First-principles data

Crystal  Symmetry  System  Method  Remark  V/N [Å³ per atom]  measured
Ag3Sn  P63/mmc  -  DFT (r2SCAN)  -  18.8  Ag3Sn (Pmmn): volume = 18.49 Å³/atom (diffraction)
Cd3HgZn2Se6  Cm  -  Stillinger-Weber (force field)  -  26.0  -
BaLaPd2Sb2  P-3m1  -  PBEsol+U  -  26.9  -
alpha-KrF2  I4/mmm  at 8 GPa  DFT (LDA)  -  13.3  -
Ca6SnO8  Fm-3m  under 4.5 GPa pressure  r²SCAN+D3(BJ)  -  13.8  -
ordered Sn0.75Ge0.25Te  R3m  -  DFT (r2SCAN)  -  31.9  -
La4Ag3Zn  P4/mmm  under 4 GPa pressure  vdW-DF3-opt2  -  25.0  -
MoWGe4  Cmmm  -  optB86b-vdW  -  15.2  -
Mg2AlNbO6  Fm-3m  -  DFT (r2SCAN)  -  10.8  -
PbGe2Si2  Imm2  -  DFT (r2SCAN)  -  24.7  -
RbI2  I4/mmm  -  DFT (r2SCAN)  -  50.6  -
melonite (NiTe2)  -  -  hybrid DFT (HSE06)  -  22.7  volume = 22.94 Å³/atom (diffraction)
Sb3Te2  R-3m  -  PET-OMAD-S (machine-learned potential)  doubtful: it relaxed to a cell whose proportions differ from the given one's by over 8%  30.3  -
ordered In0.5Al0.5P  P-4m2  under 2 GPa pressure  DFT (LDA)  -  21.8  -
V2AuCu  P4/mmm  -  SG4  -  13.6  -
TaRuZnNi  Pmmm  -  DFT (LDA)  -  13.3  -
MgHfIrGa  F-43m  -  DFT (r2SCAN)  -  16.2  -
ordered In0.25Ga0.75N  R3m  -  GFN1-xTB (tight binding)  -  13.9  -
CoNiCuAl3  P3m1  -  EAM (force field)  -  13.3  -
TiRu5  P-62m  -  DFT (r2SCAN)  -  13.8  -
ZrNI  P4/nmm  -  r²SCAN+rVV10  -  22.0  -
4H-SiC  P63mc  under 2.5 GPa pressure  Tersoff (force field)  -  10.2  SiC (24-layer polytype, R3m) at ambient pressure: volume = 10.37 Å³/atom (diffraction)
Ga5PAs3Sb  R3m  +2.25% uniaxial strain along [11-20]  N12  -  23.4  -
Ga2GeTe  I-42d  biaxial ε∥ = +2%, (001) plane  PET-OMat-S (machine-learned potential)  -  28.4  -
LaNi2Sn  R-3m  -  hybrid DFT (HSE06)  -  20.1  -
SrMg5P4  P-3m1  -  DFT (LDA)  -  20.3  -
ZrGe2S2Se4  C2  -  rVV10  -  23.9  -
Ti5Ag  Cmmm  -  r²SCAN+rVV10  -  17.0  -
TiW2Pt2Al3  P4mm  -  r²SCAN+SOC  -  15.1  -
Ta2Pt2In  I4/mmm  -  DFT (r2SCAN)  -  17.8  -
Ca4AgAs  P2/m  -  rVV10  -  34.1  -
HfNb4  Fmmm  -  hybrid DFT (HSE06)  -  18.7  -